PtB [P63/mmc] | DFT-HSE06 | V/N 10.9 A^3/atom; vs measured: volume = 9.91 Å³/atom (diffraction)
PbHgSeTe [Cm] | DFT-r2SCAN | V/N 33.3 A^3/atom